Computed values

WC predicts that a substitutional Co impurity at the Fe site (CoFe) in orthorhombic B2 Fe1 Ni1 (space group Amm2) (25% Co-doped) has a density of states within about 0.4 eV of the Fermi level of 0.446 states/eV per atom, a spin polarisation near the Fermi level of -3.51 %, a net spin moment of the cell of 3.057 μB and a largest spin moment on one atom of 1.240 μB.
PBEsol predicts that tetragonal ordered GeZr₀.₅Ti₀.₅O₃ (space group I4mm) has an electron effective mass of 0.43 m_e.
PET-MAD-S 1.6+D3(BJ) (machine-learned potential) gives the (100) surface of ZrTiPt2Si2 (space group Pmn21) (5.8 Å film) a surface energy of 2.7 J/m2.
PBEsol gives a neutral Ga vacancy in GaBP2 (space group R3m) (28-atom cell) a mean outward shift of the defect site's first shell of neighbours of -0.326 Å and a largest shift of a host atom of 0.449 Å.
HSE06@PBE predicts that monoclinic ordered LiGa₀.₅Al₀.₅O₂ (space group C2/m) has a calculated band gap of 6.6 eV.
PBEsol predicts that the (0001) surface of YbMg2Sb2 (space group P-3m1) (14.8 Å film) (remark: 4f levels left out) has an ionization potential of 3.8 eV.
PBE predicts that a (111) slab of cubic sodium oxide (Na₂O) (space group Fm-3m) (t_film = 19.2 Å) has an ionization potential of 2.8 eV.
PBEsol gives monoclinic Co1 Hf2 Ni2 Pt1 Si4 (space group Cm) a mean distance from Ni to its 4 nearest neighbours of 2.269 Å and a mean distance from Pt to its 4 nearest neighbours of 2.344 Å.
optB86b-vdW predicts that β-tin(100) surface (space group I4₁/amd) (t_film = 8.7 Å) (remark: doubtful: it includes the strain energy of another functional's geometry) has a surface energy of 0.6 J/m2. When Sn (I41/amd) is measured, the mean surface energy is 0.685 J/m² (at the melting point).
PBEsol gives fluorite-type Al₂Cu(111) surface (space group Fm-3m) (t_film = 13.2 Å) a surface energy of 1.4 J/m2.
PBE gives a (010) slab of příbramite (copper antimony diselenide) (space group Pnma) (t_film = 10.1 Å) a calculated smallest direct gap of 0.837 eV.
PBEsol predicts that orthorhombic Si2 Ta3 Ti1 Zn2 (space group Fmm2) has a mean distance from Ta to its 12 nearest neighbours of 2.776 Å.
PET-OMat-S (machine-learned potential) predicts that LiNbO3-type lithium tantalate(11-20) surface (t_film = 5.1 Å) has a surface energy of 0.9 J/m2.
PBEsol gives monoclinic In5 Sn1(010) surface (space group C2/m) (t_film = 6.8 Å) a density of states within about 0.2 eV of the Fermi level of 0.504 states/eV per atom.
HSEsol predicts that GeCr2SiTe6 (space group R3) has a largest spin moment on one atom of 3.320 μB.
LAK gives a 2D slab of rhombohedral Sb2 Sn1 Te4 (space group R-3m) (2-layer-thick film) an electron affinity of 4.0 eV.
PBEsol gives chalcopyrite copper gallium sulfide(110) surface (space group I-42d) (t_film = 3.8 Å) an electron affinity of 3.5 eV.
PBE gives a substitutional Cd impurity at the In site (CdIn) (next to 10 In and 2 Sn) in orthorhombic In3 Sn1 (space group Cmmm) (1 of 24 replaced) a lattice constant a of 6.947 Å, a lattice constant b of 8.803 Å, a lattice constant c of 3.593 Å, a mean distance from the doped site to its 12 nearest neighbours of 3.364 Å and a change in volume per atom of -0.396 %.
PBE gives the (110) surface of Sc2CN (space group P4/mmm) (6.9 Å film) a density of states within about 0.2 eV of the Fermi level of 0.532 states/eV per atom.
r2SCAN predicts that rhombohedral Al6 Ni1(11-20) surface (space group R-3m) (t_film = 7.1 Å) has a density of states within about 0.2 eV of the Fermi level of 0.422 states/eV per atom.
r²SCAN+D3(BJ) gives a 2D slab of rhombohedral Hf1 Se6 Zr2 (space group R-3) (4-layer-thick film) an electron affinity of 5.2 eV.
HSE06 gives a 2D slab of rhombohedral cadmium chloride (CdCl₂) (space group R-3m) (1-layer slab) an electron affinity of 3.7 eV.
PBE+D3(BJ) gives a sheet of 3R-NbSe2 (space group R3m) (2 layers) a work function of 5.5 eV. In experiments on NbSe2 (P63/mmc), the work function is 5.9 eV.
PBE predicts that orthorhombic Lu2 N5 Sc3(010) surface (space group Immm) (t_film = 9.2 Å) has an ionization potential of 3.4 eV.
PBEsol gives the (110) surface of CoPt2Ni (space group Pmmm) (4.3 Å film) a surface energy of 2.1 J/m2.
r2SCAN predicts that a neutral Al-on-Mo antisite defect (AlMo) in trigonal cesium aluminum molybdate (CsAlMo₂O₈) (space group P-3m1) (supercell of 36 atoms) has a net spin moment of the cell of 3 μB and a largest spin moment on one atom of 0.884 μB.
PBE+D3(BJ) predicts that the (11-20) surface of Ga2NAs (space group P3m1) (7.3 Å film) has a calculated smallest direct gap of 0.597 eV.
r2SCAN predicts that a sheet of NbSSe (remark: doubtful) has a density of states within about 0.4 eV of the Fermi level of 0.673 states/eV per atom.
PBEsol gives triclinic C1 Ge1 Si2 (space group P1) a density of states within about 0.4 eV of the Fermi level of 0.096 states/eV per atom.
PBE gives monoclinic Al1 In1 O3 (space group Cm) a formation energy of -2.1 eV/atom.
HSE06 predicts that the (110) surface of TiS2 (space group I-42d) (7.6 Å film) (remark: doubtful: the cells may differ in a second way, such as a distortion that only some of them made, so their differences needn't come from the stated change) has a calculated smallest direct gap of 1.861 eV.
PBEsol gives tetragonal As2 Ba1 Cr2(101) surface (space group I4/mmm) (t_film = 3.8 Å) (remark: not the ground state; doubtful) a spin polarisation near the Fermi level of 48.27 % and a largest spin moment on one atom of 3.499 μB.